DFT results

When Zn₂Al₃MnS₈ [R-3m, no. 166] is calculated with HSE06, the net magnetic moment μ is 0.29 Bohr magnetons per atom.
We ran HISS on the (11-20) surface of IrCo3Ni2 [P3m1] (5.1 Å film) (remark: doubtful: the run may have ended in a false, metastable or unconverged electronic or spin state) and found that its net magnetic moment μ is 1.49 Bohr magnetons per atom.
When the (100) Y₂Cr₂CSi₂ surface [C2/m, no. 12] (4.3 Å film) is calculated with optPBE-vdW, the net magnetic moment μ is 0.98 Bohr magnetons per atom.
When the (001) Co₂Cu₅ surface [C2/m, no. 12] (7.6 Å film) is calculated with r²SCAN, the net magnetic moment μ is 0.58 Bohr magnetons per atom.
When a free-standing 2D crystal of ZrV₂SnSe₈ [C2, no. 5] (1 layer) is calculated with HSE06+D3(BJ), the net magnetic moment μ is 0.17 Bohr magnetons per atom.
When the (11-20) CoPtCu₄ surface [P-3m1, no. 164] (7.8 Å film) is calculated with r²SCAN, the net magnetic moment μ is 0.29 Bohr magnetons per atom.
When the (100) SrLaNiO₄ surface [I4mm, no. 107] (3.8 Å film) is calculated with GGA-PBEsol, the net magnetic moment μ is 0.14 Bohr magnetons per atom.
We ran GGA-PBEsol on the (110) WMn₂Si surface [Fm-3m, no. 225] (10.1 Å film) and found that its net magnetic moment μ is 0.23 Bohr magnetons per atom.
We ran vdW-DF on Ba₂SrFeO₆ [I4/m, no. 87] and found that its net magnetic moment μ is 0.40 Bohr magnetons per atom.
We ran r²SCAN on VCu8 [I4/mmm] (remark: not the ground state) and found that its net magnetic moment μ is 0.31 Bohr magnetons per atom.
When the (111) Rh₃Ni surface [Pm-3m, no. 221] (6.4 Å film) is calculated with r²SCAN, the net magnetic moment μ is 0.70 Bohr magnetons per atom.
We ran HSE06 on MnFe2Ge [Fm-3m] and found that its net magnetic moment μ is 2.03 Bohr magnetons per atom. Experiment gives MnFe2Ge (hexagonal DO19, P63/mmc) a saturation moment per atom of 1.255 μB (5 K, vibrating sample magnetometry).
When the (001) VSi₂O₆ surface [C2/c, no. 15] (10.0 Å film) is calculated with HSE12s, the net magnetic moment μ is 0.11 Bohr magnetons per atom.
When the (100) TaFePt₂ surface [I4/mmm, no. 139] (7.7 Å film) is calculated with r²SCAN, the net magnetic moment μ is 0.71 Bohr magnetons per atom.
When the (11-20) SrMnF₆ surface [R-3m, no. 166] (3.6 Å film) is calculated with HSE06, the net magnetic moment μ is 0.38 Bohr magnetons per atom.
We ran mTASK on the (11-20) RuTlTeO₆ surface [P312, no. 149] (7.9 Å film) and found that its net magnetic moment μ is 0.14 Bohr magnetons per atom.
When the (10-10) PdNi₂ surface [P-3m1, no. 164] (6.7 Å film) is calculated with GGA-PBEsol, the net magnetic moment μ is 0.58 Bohr magnetons per atom.
When the (110) TiNiAl₂ surface [P4/mmm, no. 123] (4.0 Å film) is calculated with MS1, the net magnetic moment μ is 0.23 Bohr magnetons per atom.
When CrMnCoSi [F-43m] is calculated with GGA-PBEsol (remark: doubtful), the net magnetic moment μ is 0.50 Bohr magnetons per atom.
When LaY2IrO7 [Cmcm] is calculated with r²SCAN-L, the net magnetic moment μ is 0.18 Bohr magnetons per atom.
We ran r²SCAN on a (001)-oriented film of Ru₂Co₃ (about 13 Å thick ({110} on the underlying cubic axes), with Ir for the outermost Ru) and found that its net magnetic moment μ is 1.40 Bohr magnetons per atom.
When the (10-11) corundum-type vanadium sesquioxide surface (6.0 Å film) is calculated with BEEF-vdW, the net magnetic moment μ is 0.80 Bohr magnetons per atom.
When the (11-20) Co₃Ag surface [P-6m2, no. 187] (3.9 Å film) is calculated with GGA-PBEsol, the net magnetic moment μ is 1.39 Bohr magnetons per atom.
When a free-standing 2D crystal of VSn₂S₂Se₄ [Cm, no. 8] (2 layers) is calculated with r²SCAN+D3(BJ), the net magnetic moment μ is 0.11 Bohr magnetons per atom.